In experiments on H2NiO2 (P-3m1), the ordered moment is 2 μB (beta, brucite type, powder, for Ni, neutron diffraction). HSE03 gives beta-H₂NiO₂ a largest spin moment on one atom of 1.726 μB.
hybrid DFT (HSE06) predicts that the (001) surface of ε-FeSi [P213] (6.6 Å film) has a largest spin moment on one atom of 2.742 μB.
Experimentally, Li2MnO3 (C2/m) has an ordered moment of 2.296 μB (single crystal, for Mn, 10 K, single-crystal neutron diffraction). WC predicts that monoclinic Li₂MnO₃ has a largest spin moment on one atom of 2.602 μB.
SCAN gives the (010) surface of CrF2 [P21/c] (11.6 Å film) a largest spin moment on one atom of 3.800 μB.